According to r²SCAN+rVV10, NaAuSe in I4/mmm has a magnetic moment of 0.0 μB per atom. At the r2SCAN level, Ta₂MoB₂ in #127 shows a volume of 12 Å³ per atom. According to r2SCAN, Rb₂Sr(SeO₃)₂ in #166 has a magnetic moment of 0.0 μB per atom. According to r²SCAN+rVV10, BaCd2 in Imma has a volume of 31 Å³ per atom. According to an independent-particle absorption spectrum (r²SCAN, shifted to HSE06's gap), Sr3Al2O6 in I4/mmm has a birefringence at 589 nm of 0.026, a refractive index at 589 nm of 1.82 and a calculated height of the onset of absorption above the band gap of 0.98 eV. Experiment gives Sr3Al2O6 (Pa-3) a refractive index of 1.728 (powder, at 589 nm, grain immersion). At the PBE level, Tl2Sn2Se3 in R-3m shows a magnetic moment of 0.0 μB per atom. At the r²SCAN+rVV10 level, KNbN2 in R-3m shows a formation energy of -1.0 eV per atom. At the GW (G0W0 from r²SCAN) level, Ba4HfSn3O12 in Im-3m shows a calculated band gap of 4.6 eV. At the r2SCAN level, Sr7H12Br2 in P-6 shows a density of 3.72 g/cm³, an energy above competing phases of -7 meV/atom and a cohesive energy of 3.00 eV/atom. According to r²SCAN+rVV10, CsMnAuTe₂ in #67 has a calculated band gap of 1.8 eV. At the r2SCAN level, Na₂NiSe₂ in #36 (remark: without LO-TO splitting) shows a highest zone-center phonon of 285 cm⁻¹. According to linear response in PBEsol, CaHgPb₆ in #225 has an electron-phonon coupling λ of 0.77. At the r2SCAN level, BaCaGe in #62 shows an electronic permittivity of 14.26, a lowest optical vibration at Γ of 50 cm⁻¹ and a highest vibration at Γ, with the longitudinal shift of 193 cm⁻¹. According to r2SCAN, CaMgGa in #189 has a volume of 24 Å³ per atom. According to PET-MAD, harmonic (on a structure that the potential relaxed and DFT didn't), NaPdH₂ in #123 has a lowest optical phonon at Γ (negative if imaginary) by a learned potential of 174 cm⁻¹, a highest phonon at Γ without the LO shift by a learned potential of 1422 cm⁻¹, a lowest phonon among the waves that double the cell (negative if imaginary) by a learned potential of -22 cm⁻¹, a most imaginary phonon (negative, or 0 if there is none) by a learned potential of -22 cm⁻¹ and a top of the phonon spectrum by a learned potential of 1569 cm⁻¹. According to HSE06, indium trichloride in #12 has a calculated least direct gap of 4.97 eV. At the r2SCAN level, Li₄H₃ in #166 shows a least plasma energy over polarisations of 1.22 eV, a share of sunlight that a flat surface absorbs of 62 %, a plasmonic quality −ε1/ε2 at 633 nm of 0.00, a reflectance at 633 nm of 9 % and a transmittance of daylight through a film 10 nm thick of 88 %. According to r2SCAN, PdCuSn₂ in #164 has an energy above competing phases of 8 meV/atom and a states at Fermi level of 0.31 per eV per atom. At the r2SCAN level, Li2V8Au3H7 in I-4m2 shows a volume of 10 Å³ per atom. At the r²SCAN+rVV10 level, HfGe₂O₆ in #162 shows a formation energy of -2.5 eV per atom. According to r²SCAN with independent particles and HSE06's gap, at long wavelengths, MgInP₃O₉ in #188 (gap: HSE06, wavelength: 589, thickness: 500) has a long-wave refractive index by independent particles of 1.70 and a long-wave birefringence by independent particles of 0.049. According to r2SCAN, monoclinic ruthenium tetraphosphide has a density of 4.82 g/cm³, an energy above competing phases of 17 meV/atom and a cohesive energy of 4.48 eV/atom. As measured, RuP4 (P21/c) has a density of 4.86 g/cm³ (r (CdP4 type), 298 K, X-ray density). At the phonons alone in r²SCAN, at 300 K level, Ni₄Be₃Si in #229 shows a mean free path of electrons at 300 K in r2SCAN of 6.9 nm. At the r²SCAN+rVV10 level, PNO₄ in #14 shows a density of 2.34 g/cm³, an energy above competing phases of 60 meV/atom and a cohesive energy of 4.58 eV/atom. At the an optimally tuned hybrid (PBE-based, with a spin-orbit correction) level, CaCdSn₂O₆ in #146 shows a calculated excess of the least direct gap over the band gap, by the optimally tuned hybrid of 0.08 eV. At the PBEsol level, NaSbTe₂ in #166 shows a volume of 31 Å³ per atom. According to HSE06, on the structure from r²SCAN, rhombohedral BiAlO3 in R3c has an electronic permittivity in HSE06 of 5.21. According to r²SCAN+rVV10, Ba₂NbN₃ in #15 has a calculated band gap of 2.3 eV. At the r2SCAN level, YbGa₄ in #12 shows a volume of 19 Å³ per atom. Experimentally, YbGa4 (C2/m) has a volume of 19.96 Å³/atom (293 K, diffraction). At the HSE06 level, Mg2Sn(CN2)N2 in I-4m2 shows a magnetic moment of 0.0 μB per atom. According to r2SCAN, Nb₂TcOs in #225 has a formation energy of -0.3 eV per atom. At the r²SCAN+rVV10 level, tin(IV) sulfide in #58 shows a density of 4.51 g/cm³, an energy above competing phases of 148 meV/atom and a cohesive energy of 3.58 eV/atom. When SnS2 (P-3m1) is measured, the cohesive energy is 3.49 eV per atom (heats of formation). When SnS2 (hexagonal, P-3m1) is measured, the density is 4.5 g/cm³.